{"compound": "rhombohedral Zn₂Cd₂SeTe₃", "space_group": "R3m, No. 160", "method": "GGA-PBE", "effective mass of electrons [m_0]": 0.06}
{"compound": "monoclinic Pd₂Pt₂GeSi₃", "space_group": "Pm, No. 6", "method": "PET-OMat-S (machine-learned potential)", "remark": "without LO-TO splitting", "highest optical phonon frequency at Γ [cm⁻¹]": 373}
{"compound": "trigonal InScAlN₃", "space_group": "P3m1, No. 156", "method": "GGA-PBEsol", "volume per atom [Å³/atom]": 13.4}
{"compound": "tetragonal Pb₂BiTaO₆", "space_group": "P4/mmm, No. 123", "method": "GGA-PBEsol", "volume per atom [Å³/atom]": 15.0}
{"compound": "hexagonal TaMn₂", "space_group": "P6₃/mmc, No. 194", "system": "+1.6% (0001) biaxial strain", "method": "CHGNet 0.3.0 (machine-learned potential)", "strain energy E_s [meV per atom]": 3.048, "mean in-plane stress (negative in compression) [GPa]": 2.226}
{"compound": "trigonal TiPBr", "space_group": "P3m1, No. 156", "method": "GW (G₀W₀@PBE)", "theoretical band gap E_g [eV]": 1.60}
{"compound": "HgTe", "space_group": "Pm-3m", "method": "r²SCAN", "theoretical band gap E_g [eV]": 0.00, "measured": "HgTe (phase not stated): band gap 0.0 eV (zero-gap material)"}
{"compound": "NiAs-type magnesium telluride", "space_group": "P6₃/mmc, No. 194", "method": "WC", "remark": "doubtful: it includes the strain energy of another functional's geometry", "total energy per atom referenced to the wurtzite (B4) structure [meV per atom]": -18.55}
{"compound": "rhombohedral ZrTaC", "space_group": "R3m, No. 160", "system": "at the lattice parameters of TiTaC", "method": "MS2", "electronic density of states near the Fermi level (within about 0.2 eV) [states/eV per atom]": 0.571, "average Fermi velocity [10⁵ m/s]": 4.403}
{"compound": "rhombohedral YZnGaO₄", "space_group": "R3m, No. 160", "system": "+1.6% (101̄0) biaxial strain", "method": "GGA-PBE", "remark": "doubtful", "hole effective mass m_h* harmonically averaged over directions [m_0]": 1.680}
{"compound": "tetragonal Hf₅SiN₈", "space_group": "I4̄, No. 82", "method": "GGA-PBE", "remark": "doubtful: it includes the strain energy of another functional's geometry", "E_f [eV/atom]": -1.38}
{"compound": "cubic Zr₃Cu", "space_group": "Pm3̄m, No. 221", "system": "uniaxially strained by -0.5% along [111]", "method": "revPBE", "volume per atom [Å³/atom]": 20.4}
{"compound": "cubic boron monoarsenide", "space_group": "F4̄3m, No. 216", "system": "applied [110]–[001] shear of +3.38%", "method": "GGA-PBEsol", "static dielectric constant ε_0": 10.0}
{"compound": "alpha-magnesium sulphate", "system": "-0.5% (001) biaxial strain", "method": "GGA-PBEsol", "theoretical smallest valence-to-conduction band gap at the same k-point [eV]": 5.724}
{"compound": "monoclinic Cu₂WS₂Se₂", "space_group": "P2, No. 3", "system": "uniaxially strained by +3% along [010]", "method": "rev-vdW-DF2", "a [Å]": 5.321, "lattice parameter b [Å]": 5.611, "lattice constant c [Å]": 5.439, "crystal density [g/cm^3]": 5.450, "average nearest-neighbor distance [Å]": 2.305, "shortest Cu–X distance (X in the first shell) [Å]": 2.300}
{"compound": "rhombohedral PbSnPCl", "space_group": "R3m, No. 160", "method": "GGA-PBEsol", "a [Å]": 4.125, "lattice constant c [Å]": 21.22, "crystal density [g/cm^3]": 6.250, "average nearest-neighbor distance [Å]": 2.875}
{"compound": "CsCl-type ruthenium monosilicide", "space_group": "Pm3̄m, No. 221", "system": "uniaxially strained by -4.5% along [001]", "method": "RPBE", "strain energy E_s [meV per atom]": 37.77, "uniaxial stress (+ tensile, − compressive) [GPa]": -21.85}
{"compound": "orthorhombic Rh₃Cu", "space_group": "Pmmm, No. 47", "method": "r²SCAN", "remark": "doubtful: it includes the strain energy of another functional's geometry", "E_f [eV/atom]": 0.05}
{"compound": "orthorhombic Sr₄Ni₆TeO₁₆", "space_group": "Fmm2, No. 42", "method": "r²SCAN", "magnetization M [μB/atom]": 0.00}
{"compound": "tetragonal BaSc₄Si₃", "space_group": "P4/mmm, No. 123", "method": "GGA-PBE", "E_f [eV/atom]": -0.51}
{"compound": "orthorhombic HfNb₂TaSi₄", "space_group": "Pmm2, No. 25", "method": "PET-MAD-S 1.6 (machine-learned potential)", "E_f [eV/atom]": -0.34}
{"compound": "tetragonal Ba₂GaTaO₆", "space_group": "P4/mmm, No. 123", "method": "PBE+rVV10L", "volume per atom [Å³/atom]": 13.6}
{"compound": "trigonal InGaN₂", "space_group": "P3m1, No. 156", "method": "SevenNet-l3i5 (machine-learned potential)", "volume per atom [Å³/atom]": 13.9}
{"compound": "Hf5NbC6", "space_group": "C2/m", "system": "-1% biaxial strain in the (001) plane", "method": "r²SCAN", "maximum distance from C to its first-shell neighbors [Å]": 2.320, "out-of-plane strain ε_⊥ for the (001) orientation [%]": 0.489}
{"compound": "orthorhombic BaSrHfZrO₆", "space_group": "Pmmm, No. 47", "method": "GGA-PBE", "crystal density [g/cm^3]": 6.676, "average nearest-neighbor distance [Å]": 2.262, "a [Å]": 4.186, "lattice parameter b [Å]": 5.923, "lattice constant c [Å]": 5.925, "Zr-site bond length averaged over the 6 nearest neighbours [Å]": 2.099}
{"compound": "hexagonal tungsten mononitride", "space_group": "P6̄m2, No. 187", "system": "at the lattice parameters of NbN", "method": "GGA-PBEsol", "electronic density of states near the Fermi level (within about 0.2 eV) [states/eV per atom]": 0.538, "average Fermi velocity [10⁵ m/s]": 6.657}
{"compound": "SiGe5N8", "space_group": "R-3m", "method": "SevenNet-l3i5 (machine-learned potential)", "volume per atom [Å³/atom]": 10.0}
{"compound": "ferroelectric orthorhombic hafnium dioxide", "system": "-2% (001) biaxial strain", "method": "GGA-PBE", "maximum distance from Hf to its first-shell neighbors [Å]": 2.215, "out-of-plane strain ε_⊥ for the (001) orientation [%]": 1.247}
{"compound": "Li8IrO6", "space_group": "R-3", "system": "at 2.5 GPa", "method": "GGA-PBEsol", "electronic density of states near the Fermi level (within about 0.4 eV) [states/eV per atom]": 0.336, "spin polarization P close to the Fermi level [%]": -40.04, "largest on-site spin moment [μB]": 0.599}
{"compound": "diamond-cubic Ge", "space_group": "Fd-3m", "method": "LDA", "volume per atom [Å³/atom]": 21.9, "measured": "volume 22.63 Å³/atom (diffraction)"}
{"compound": "tetragonal MgSc₂O₄", "space_group": "I4/mmm, No. 139", "method": "GGA-PBE", "hole effective mass m_h* harmonically averaged over directions [m_0]": 1.059}
{"compound": "PtNi3", "space_group": "Pmmm", "system": "+2.4% uniaxial strain along [010]", "method": "GGA-PBE", "electronic density of states near the Fermi level (within about 0.2 eV) [states/eV per atom]": 1.558, "spin polarization P close to the Fermi level [%]": -69.99, "largest on-site spin moment [μB]": 0.672}